Computed values

HfAuZn (P-6m2) by DFT-LDA => volume 16 Å^3/atom
La2HfO5 (Cmcm) by PET-MAD-S 1.6 (machine-learned potential) => volume 17 Å^3/atom
Rb3BAs2 (C2/c), at 1.5 GPa by PBEsol0 => volume 31 Å^3/atom; vs experiment: Rb3BAs2 (C2/c) at ambient pressure: volume = 34.62 Å³/atom (diffraction)
TiNbNi8Ga2 (P-1) by PET-OMat-S (machine-learned potential) => volume 12 Å^3/atom
D022 TaPd3 (I4/mmm), +3.6% uniaxial strain along [100] by EAM (force field) => volume 16 Å^3/atom; vs experiment: unstrained TaPd3 (I4/mmm): volume = 15.01 Å³/atom (diffraction)
Fe2PdPtNi4B4 (Amm2) by PET-OMat-S (machine-learned potential) => volume 10 Å^3/atom
Sr2CaRuO6 (I4/m) by DFT (r2SCAN) => volume 14 Å^3/atom
cubic TiAl3, +0.5% uniaxial strain along [110] by PET-OMAD-S (machine-learned potential) => volume 15 Å^3/atom